Computed values

Compound	Symmetry	Case	Functional	Calculated band gap [eV]	observed
FeNbHf	#74	same cell size and shape as TaNbFe	HSE06 hybrid DFT	0.00	-
Er2Ba2O5	#12	-	r2SCAN+SOC	2.82	-
Ga6AgBa	#123	-	DFT (PBEsol)	0.00	-
Pt2MnTi	#139	-	HISS	0.00	-
manganese gallium sulfide	#82	(001) plane strained biaxially by +3%, remaining dimensions unchanged	MGGAC	2.75	unstrained MnGa2S4 (I-4): band gap = 3.75 eV (single crystal, along c, spectroscopic ellipsometry)
Y2SiSe	P4/mmm	-	HISS+SOC	0.00	-
silver thioaluminate	#156	-	DD-RSH-CAM	3.00	AgAlS2 (chalcopyrite, I-42d): band gap = 3.13 eV
In6GaAlSb8	R3m	-	HSE06 hybrid DFT	0.24	-